Simulation summary

At the r2SCAN+U+rVV10 level, HfVCl6 (P-31c) shows a volume per atom of 24 Å³/atom.

At the DFT (r2SCAN) level, Hf4C3N (R-3m) shows a volume per atom of 12 Å³/atom.

According to DFT (r2SCAN), La6Ge3N2 (I4/mmm) has a volume per atom of 27 Å³/atom.

At the r2SCAN+rVV10 level, Li2NiIn (F-43m) shows a volume per atom of 14 Å³/atom.

At the DFT (r2SCAN) level, Mg2Zr5O12 (P-1) shows a volume per atom of 12 Å³/atom.

At the DFT (r2SCAN) level, HfZr2N (Cmc21) shows a volume per atom of 18 Å³/atom.

Measurements on Ca3PN (Pm-3m) find a volume of 21.16 Å³/atom (diffraction). At the r2SCAN+rVV10 level, cubic antiperovskite Ca3PN shows a volume per atom of 21 Å³/atom.

According to DFT (r2SCAN), Sc3Te4 (I4/mmm) has a volume per atom of 28 Å³/atom.